Simulation summary

Within DFT-PBE, the hexagonal Mo₃TlTe₃ (0001) surface (space group P6₃/m, no. 176) (slab thickness = 6.9 Å) is found to have a work function of 4.31 eV.

the tetragonal Ti₂CN (110) surface (space group P4/mmm, no. 123) (slab thickness = 6.4 Å) was studied in DFT-PBE, where its work function equals 3.50 eV.

the trigonal CrFeTe₂ (112̄0) surface (space group P3̄m1, no. 164) (slab thickness = 6.0 Å) was studied in DFT-PBEsol, where its work function equals 4.43 eV.

A 2D sheet of ordered Sn₁.₅Ge₁.₅H (Br-terminated in place of the outermost H) was studied in DFT-PBE, where its work function equals 5.32 eV.

A neutral Sb vacancy (site 2 of 2) in a sheet of GeSb2Se4 (28-atom cell) was studied in DFT (LDA) (remark: doubtful), where its work function equals 5.96 eV.

A (100)-oriented film of LiBeAs (about 9 Å thick, orientation given in the ordered crystal's axes, with indium in place of the outermost lithium) was studied in DFT-PBEsol, where its work function equals 4.21 eV.

The (11-20) surface of AgAl (space group R-3m) (8.7 Å film) was studied in DFT-PBE, where its work function equals 4.38 eV.

Within DFT (LDA), the (100) surface of RuCoNiSi6 (space group Imm2) (7.6 Å film) is found to have a work function of 4.96 eV.

the orthorhombic Ti₂CSi (010) surface (space group Pmc2₁, no. 26) (slab thickness = 4.7 Å) was studied in RPBE, where its work function equals 4.26 eV.

Within DFT-PBEsol, the orthorhombic Fe₅CoNi₂ (010) surface (space group Cmm2, no. 35) (slab thickness = 7.7 Å) is found to have a work function of 4.93 eV.

The (100) surface of PtNiSi2 (space group Pmn21) (7.0 Å film) was studied in DFT-PBE, where its work function equals 4.84 eV.

the rhombohedral Cu₂Al₃ (101̄1) surface (space group R3̄m, no. 166) (slab thickness = 4.9 Å) was studied in r2SCAN+D3(BJ), where its work function equals 4.28 eV.

Within DFT (LDA), a sheet of VSe2 (space group P-3m1) (4 layers) (remark: not the ground state; doubtful) is found to have a work function of 5.34 eV. In experiments on VSe2 (P-3m1), the work function is 5 eV (film, 1 layer, 300 K, synchrotron photoemission).

The (100) surface of tetragonal ditantalum silicide (Ta₂Si) (space group I4/mcm, no. 140) (slab thickness = 9.2 Å) was studied in DFT-r2SCAN, where its work function equals 3.78 eV.

A 2D sheet of hexagonal MoPI (space group P6₃mc, no. 186) (2L) was studied in DFT (LDA) (remark: doubtful), where its work function equals 5.37 eV.

Within DFT-PBEsol, the tetragonal RhPt (110) surface (space group P4/mmm, no. 123) (slab thickness = 7.7 Å) is found to have a work function of 5.47 eV.